Computed values

Sn3Ge4 [C2/m] was studied in PBEsol, where its V/N equals 27.7 Å³ per atom.
Ba1 Ga4 Pd2 Rh1 [#166] was studied in HSE06 (remark: doubtful: it includes the strain energy of another functional's geometry), where its ΔH$_f$ equals -0.74 eV per atom.
Within LDA, I4 Se1 Tl2 [#139] (remark: doubtful: it includes the strain energy of another functional's geometry) is found to have a ΔH$_f$ of -0.54 eV per atom.
GaTaO$_4$ (gallium tantalate) [#30] was studied in HSE06, where its calculated E$_{gap}$ equals 5.12 eV. In the lab, GaTaO4 (P2/c) shows a band gap of 4.61 eV (powder, diffuse reflectance).